Simulation summary

formula; symmetry; system; functional; calculated band gap E_g [eV]; expt.
Rb2PdCl4; P4/mmm; -; HSE06@PBE; 3.29; -
ordered In₀.₇₅Ga₀.₂₅P₀.₅Sb₀.₅; Fmm2; -; vdW-DF2; 0.00; -
Re₃Se₄Cl; P1̄; -; HSE06@PBE; 1.62; band gap = 1.58 eV (scanning tunnelling spectroscopy)
Al₂NP; P3m1; -; r2SCAN+rVV10; 0.00; -
rock-salt LiCl; Fm-3m; (110) surface, 3.6 Å film; r²SCAN; 6.03; bulk LiCl (rock salt, Fm-3m): band gap = 9.4 eV (mostly low-temperature values)
ordered TiNCl₀.₅Br₀.₅; Pmm2; isolated sheet, 3 layers thick; HSE06; 0.83; -
MgZn2O3; Imm2; (010) surface, 19.6 Å film; PBE; 1.48; MgZn2O3 (alloy, P63mc): band gap = 3.99 eV (film, optical transmission)
CsBiF₆ (caesium hexafluorobismuthate); -; film with its surfaces parallel to the (112̄0) planes, thickness ~8 Å, H replacing the outermost F atoms; WC; 3.24; -